Calculated properties

r2SCAN meta-GGA run on ZnAl2O4 spinel (space group Fd-3m) finished: static k value = 9 [observed: static permittivity 8.5 (microwave dielectric measurement)]
r2SCAN meta-GGA run on HfZr2O (space group P6_3/mmc) finished: total magnetic moment per atom = 0.0 μB per atom
r2SCAN, averaged at 300 K run on La2FeN3 (space group Immm) finished: avg. mh* = 1.37 m0
PBEsol+U+V (U and V by linear response) run on tetragonal perovskite KCrF3, element: Cr finished: PBEsol+U+V max. site moment = 3.09 Bohr magnetons
PBEsol, at 300 K with vibrations run on HfCu2Si2 (space group I4/mmm) finished: vibrationally corrected PBEsol equilibrium volume at 300 K = 14.03 Å^3/atom
optB86b-vdW run on AuCl (space group Cmme) finished: total magnetic moment per atom = 0.0 μB per atom
r2SCAN meta-GGA run on Ti2MoGa (space group Fm-3m) finished: total magnetic moment per atom = 0.0 μB per atom
r2SCAN meta-GGA run on Li2Zn2O3 (space group C2/m) finished: cell volume per atom = 12 Å^3/atom
r2SCAN meta-GGA run on LaCr2B6 (space group Immm) finished: calculated band gap = 0.0 eV
DD-RSH-CAM with spin-orbit coupling run on Cs3BiBr6 (space group P4_2/m) finished: calculated difference between the lowest direct and fundamental band gaps (E_dir − Eg) in DD-RSH-CAM = 0.10 eV
r2SCAN meta-GGA run on MgSc2O4 (space group R3m) finished: formation energy = -3.5 eV atom⁻¹
HSE06 hybrid DFT run on KSbP2S6 (space group P2_12_12_1) finished: calculated band gap = 3.2 eV [observed: KSbP2S6 (P21): optical gap 2.9 eV (give or take 0.1, at room temperature, by diffuse reflectance, on a powder)]
linear response in PBEsol run on hexagonal ε-NbN finished: λe-ph = 0.14 [observed: NbN (phase not stated): electron–phonon coupling constant 0.95 (femtosecond pump-probe reflectivity)]
r2SCAN+D4 run on 1T-HfTe2 (space group P-3m1) finished: crystal density = 7.62 g/cc, signed distance to the hull of all other phases (positive above) = -133 meV atom⁻¹, density of states at the Fermi level = 0.10 per eV per atom
r2SCAN meta-GGA run on BaN2 (space group C2/c) finished: maximum zone-center phonon frequency without the nonanalytic correction = 1609 cm-1, wavenumber of the softest optical phonon = 88 cm-1, root mean square phonon frequency ω_rms = 562 cm-1
r2SCAN meta-GGA run on La3AlP (space group Cmcm) finished: total magnetic moment per atom = 0.2 μB per atom
r2SCAN, of the electrons alone, at long wavelengths run on LiAsTe2 (space group R-3m) finished: birefringence magnitude = 1.530, real part of the refractive index = 4.500
r2SCAN meta-GGA run on CaScSi (space group I4/mmm) finished: total magnetic moment per atom = 0.0 μB per atom
Boltzmann equation in r2SCAN run on NaCa2IO6 (space group P21/c) finished: fractional contribution of intermode tunnelling to κph at T = 300 K from the phonon Boltzmann equation in r2SCAN = 16 %, average lattice thermal conductivity at 300 K (r2SCAN) = 2.62 W m-1 K-1, r2SCAN Boltzmann-transport lattice thermal conductivity anisotropy (highest/lowest direction) at 300 K = 1.18, lowest directional κL at 300 K (r2SCAN, phonon BTE) = 2.36 W m-1 K-1, mean relative phonon linewidth at 300 K (BTE, r2SCAN) = 3.1 %
HSE06 hybrid DFT run on HfMo2O8 (space group P4/nnc) finished: calculated direct band gap = 4.65 eV
r2SCAN meta-GGA run on ThWO4(TeO3) (space group P2_1/c) finished: me* = 2.25 m0
anisotropic Eliashberg theory in PBEsol run on Ca2Rh3Sb (space group R-3m) finished: superconducting critical temperature Tc (anisotropic Migdal–Eliashberg) = 0.2 K
a learned potential, harmonic, on a structure that the potential relaxed and DFT didn't run on V2O5 (space group P4/n) finished: minimum optical mode frequency at Γ from a machine-learning force field (MLFF, imaginary modes negative) = 53 cm-1, maximum phonon frequency at Γ from a machine-learned interatomic potential (no NAC) = 1007 cm-1, MLIP-predicted frequency of the softest cell-doubling mode (negative for an unstable mode) = -31 cm-1, imaginary soft-mode frequency from an ML potential (most negative value, 0 if none) = -31 cm-1, upper limit of the phonon spectrum predicted by an ML potential = 1047 cm-1 [observed: V2O5 (layered V2O5 (PDF 41-1426), Pmmn): highest zone-centre phonon 996 cm⁻¹ (powder, operando Raman spectroscopy)]
r2SCAN meta-GGA run on antifluorite Rb2O finished: largest principal effective mass of holes = 4.33 m0, separation ΔE between the top valence band and the next lower band at the hole band edge = 0.00 eV, minimum energy separation to the next conduction band for states near the CBM = 3.09 eV, closest approach in energy of the top valence band to the next lower band around the VBM = 0.00 eV